Simulation summary

Formula	Symmetry	Method	Result	observed
Al6Ge5	R-3c	hybrid DFT (HSE06)	calculated smallest direct gap 1.15 eV; calculated SOC-corrected band gap 0.79 eV; calculated density 3.94 g cm⁻³; energy above the convex hull of competing phases 25 meV atom⁻¹	-
HfSnS3	Pnma	hybrid DFT (HSE06)	calculated smallest direct gap 1.83 eV	-
GaZn2LiS4	Pmn21	hybrid DFT (HSE06)	calculated smallest direct gap 3.86 eV	-
TaMgYSrO6	Pc	hybrid DFT (HSE06)	calculated smallest direct gap 6.09 eV	-
Ca3TeO6	P21/c	hybrid DFT (HSE06)	calculated smallest direct gap 5.74 eV; calculated SOC-corrected band gap 5.46 eV	-
Bi2O3	C2	hybrid DFT (HSE06)	calculated smallest direct gap 3.61 eV	Bi2O3 (β, tetragonal, P-421c): band gap 2.58 eV
PtLi2Na4As4	P4/mnc	hybrid DFT (HSE06)	calculated smallest direct gap 0.73 eV	-
LaAlBr6	P-1	hybrid DFT (HSE06)	calculated smallest direct gap 5.13 eV	-
Zr7Cs3BCl20	R-3c	hybrid DFT (HSE06)	calculated smallest direct gap 1.94 eV	-
BeSi4O9	P-1	hybrid DFT (HSE06)	calculated smallest direct gap 7.72 eV; calculated density 2.34 g cm⁻³; energy above the convex hull of competing phases 26 meV atom⁻¹	-
SrLiP	P4/nmm	hybrid DFT (HSE06)	calculated smallest direct gap 1.53 eV; calculated density 3.22 g cm⁻³	-
Nb4InTe4Se4	R3m	hybrid DFT (HSE06)	calculated smallest direct gap 1.07 eV	-
AsPS3	P21/c	hybrid DFT (HSE06)	calculated smallest direct gap 2.99 eV	-
MgPtO4H2	P21/c	hybrid DFT (HSE06)	calculated smallest direct gap 3.01 eV	-
CaCu2O4	Ibam	hybrid DFT (HSE06)	calculated smallest direct gap 2.80 eV	-
Ta2O5	I41/amd	hybrid DFT (HSE06)	calculated smallest direct gap 4.31 eV	Ta2O5 (Amm2): band gap 4.0 eV (powder, diffuse reflectance)
LiGaZrSn2Ta2O13	P21	hybrid DFT (HSE06)	calculated smallest direct gap 5.43 eV; calculated SOC-corrected band gap 5.39 eV; calculated density 7.14 g cm⁻³; energy above the convex hull of competing phases 56 meV atom⁻¹	-
CaHfB2O6	R-3	hybrid DFT (HSE06)	calculated smallest direct gap 6.98 eV; calculated SOC-corrected band gap 6.97 eV	-
SnCdCu2SeS3	Cm	hybrid DFT (HSE06)	calculated smallest direct gap 0.97 eV; calculated SOC-corrected band gap 0.95 eV	-
GeSiO4	I41md	hybrid DFT (HSE06)	calculated smallest direct gap 5.35 eV; calculated density 5.36 g cm⁻³; energy above the convex hull of competing phases 114 meV atom⁻¹	-
RhAcO3	Pnma	hybrid DFT (HSE06)	calculated smallest direct gap 1.95 eV; calculated SOC-corrected band gap 1.92 eV	-
SrCe2O4	P63/mmc	hybrid DFT (HSE06)	calculated smallest direct gap 2.15 eV; calculated SOC-corrected band gap 2.11 eV	-
CdZn3SeS3	R3m	HSEsol	calculated smallest direct gap 2.54 eV; calculated density 4.72 g cm⁻³; energy above the convex hull of competing phases 37 meV atom⁻¹	-
Mg6AsPN2	Imm2	hybrid DFT (HSE06)	calculated smallest direct gap 2.36 eV; calculated SOC-corrected band gap 2.31 eV	-